- InSbSe3 [Pnma]: HSE06+D3 calculated E_gap 1.49 eV [expt.: band gap = 0.92 eV (optical measurement)]
- Au₅Zn [Cmmm], (131) surface: r2SCAN workfunction 5.05 eV
- RbScF4 [Cmcm]: r2SCAN calculated E_gap 6.75 eV
- LiMgCuAl [I4̄m2], (114) surface: r2SCAN workfunction 3.51 eV
- Ba₂ScWO₆ [R3̄m]: r2SCAN+U volume 13.8 Å³/atom
- NaNbB₂O₆ [Cmc2₁]: r2SCAN formation energy from the elements -2.62 eV atom⁻¹
- Rh₄Zn₂SnGe [P4/mmm], (112) surface: r2SCAN+rVV10 workfunction 4.94 eV
- BiInHf₂O₈ [P2]: r2SCAN total magnetic moment per atom 0.00 μB/atom